When SrCu2O2 (I41/amd) is measured, a = 5.48 Å (single crystal, X-ray diffraction). When SrCu2O2 (No. 141) is calculated with DFT-LDA, the lattice constant a is 5.328 Å and the lattice constant c is 9.653 Å.
We ran RPBE on BSb (No. 216) and found that its lattice constant a is 5.309 Å.
When Ta5Ge3 (I4/mcm) is measured, a = 6.6, c = 12.01 Å (α, tetragonal). We ran MS2 on Ta5Ge3 (No. 140) and found that its lattice constant a is 6.585 Å and its lattice constant c is 11.936 Å.
Experiment gives ScAl3 (Pm-3m) a = 4.106 Å (L12). We ran RPBE on L12 ScAl3 (No. 221) and found that its lattice constant a is 4.138 Å.
Experimentally, KYbSiS4 (P21) has a = 6.316, b = 6.557, c = 8.571 Å (single crystal, 298 K, single-crystal X-ray diffraction, on the paper's own axes). When KYbSiS4 (P21) is calculated with revPBE, the lattice constant a is 6.575 Å, the lattice constant b is 6.778 Å, the lattice constant c is 8.892 Å and the cell angle β is 106.59 degrees.
Experiment gives Hf2SnC (P63/mmc) a = 3.32, c = 14.388 Å. We ran vdW-DF3-opt2 on Hf2SnC MAX phase and found that its lattice constant a is 3.328 Å and its lattice constant c is 14.348 Å.
In experiments on K2CuNbS4 (Fddd), a = 5.585, b = 13.132, c = 23.126 Å (diffraction, on the paper's own axes). We ran r²SCAN-L on K2CuNbS4 (No. 70) and found that its lattice constant a is 5.539 Å, its lattice constant b is 13.114 Å and its lattice constant c is 23.019 Å.
In experiments on Au (Fm-3m), a = 4.08 Å (fcc). When face-centered cubic Au is calculated with vdW-DF3-opt2, the lattice constant a is 4.122 Å.
Experiment gives V2AlC (P63/mmc) a = 2.914, c = 13.19 Å (211 MAX phase). When V2AlC MAX phase (P63/mmc) is calculated with RPBE, the lattice constant a is 2.924 Å and the lattice constant c is 13.225 Å.
Experimentally, BiTaO4 (Pnna) has a = 5.638, b = 11.773, c = 4.961 Å (diffraction, on the paper's own axes). We ran r²SCANh on BiTaO4 (No. 52) and found that its lattice constant a is 5.643 Å, its lattice constant b is 11.778 Å and its lattice constant c is 4.972 Å.
We ran PBE0 on Fe2TiO4 (Imma) and found that its lattice constant a is 5.862 Å, its lattice constant b is 5.951 Å and its lattice constant c is 8.882 Å.
As measured, HoIr2 (Fd-3m) has a = 7.49 Å (diffraction). We ran r²SCANh on HoIr2 (No. 227) and found that its lattice constant a is 7.489 Å.
Experimentally, Ti3Ir (Pm-3n) has a = 5.012 Å (A15). We ran vdW-DF-cx on A15 Ti3Ir (Pm-3n) and found that its lattice constant a is 4.960 Å.
In the lab, RbClO3 (R3m) shows a = 6.09, c = 8.13 Å (G0_7 type). When RbClO3 (R3m) is calculated with BLYP (remark: it relaxed far from the starting structure), the lattice constant a is 6.092 Å and the lattice constant c is 10.017 Å.
When Tl2CdSnSe4 (I-42m) is measured, a = 8.048, c = 6.857 Å (X-ray diffraction). We ran SCAN on Tl2CdSnSe4 (No. 121) and found that its lattice constant a is 8.129 Å and its lattice constant c is 6.908 Å.
Measurements on BaHo2CuO5 (Pnma) find a = 12.182, b = 5.663, c = 7.134 Å (diffraction, on the paper's own axes). We ran PBE+D3 on green phase BaHo2CuO5 and found that its lattice constant a is 12.108 Å, its lattice constant b is 5.639 Å and its lattice constant c is 7.119 Å.
As measured, HoVO4 (I41/amd) has a = 7.123, c = 6.289 Å (zircon, powder XRD). We ran r²SCANh on zircon-type HoVO4 and found that its lattice constant a is 7.072 Å and its lattice constant c is 6.236 Å.
Experiment gives ZnGeAs2 (I-42d) a = 5.672, c = 11.153 Å (chalcopyrite, 298 K). We ran GGA-PBE on chalcopyrite ZnGeAs2 (No. 122) and found that its lattice constant a is 5.750 Å and its lattice constant c is 11.358 Å.
As measured, WCl4 (C2/m) has a = 11.782, b = 6.475, c = 8.062 Å (single crystal, single-crystal X-ray diffraction, on the paper's own axes). We ran DFT-LDA on WCl4 (No. 12) and found that its lattice constant a is 11.347 Å, its lattice constant b is 6.343 Å, its lattice constant c is 7.942 Å and its cell angle β is 131.65 degrees.
Experimentally, Li2Pd3B (P4332) has a = 6.753 Å (diffraction). We ran GGA-PBE on Li2Pd3B (No. 212) and found that its lattice constant a is 6.818 Å.
Experimentally, Cs2AgVS4 (Fddd) has a = 5.846, b = 13.943, c = 24.241 Å (on the paper's own axes). When Cs2AgVS4 (No. 70) is calculated with HSEsol, the lattice constant a is 5.775 Å, the lattice constant b is 13.966 Å and the lattice constant c is 24.031 Å.
Experiment gives Cs2SO4 (Pnma) a = 8.239, b = 6.256, c = 10.937 Å (diffraction, on the paper's own axes). We ran r²SCANh on orthorhombic Cs2SO4 and found that its lattice constant a is 8.263 Å, its lattice constant b is 6.251 Å and its lattice constant c is 10.948 Å.
In experiments on CaIrO3 (Cmcm), a = 3.147, b = 9.863, c = 7.299 Å (post-perovskite, Cmcm setting, quoted from earlier work, on the paper's own axes). We ran optB86b-vdW on CaIrO3 (Cmcm) and found that its lattice constant a is 3.185 Å, its lattice constant b is 9.737 Å and its lattice constant c is 7.294 Å.
When Cs2HfF6 (P-3m1) is measured, a = 6.39, c = 5 Å (hexagonal, powder, X-ray diffraction card). When Cs2HfF6 (No. 164) is calculated with LAK, the lattice constant a is 6.360 Å and the lattice constant c is 4.921 Å.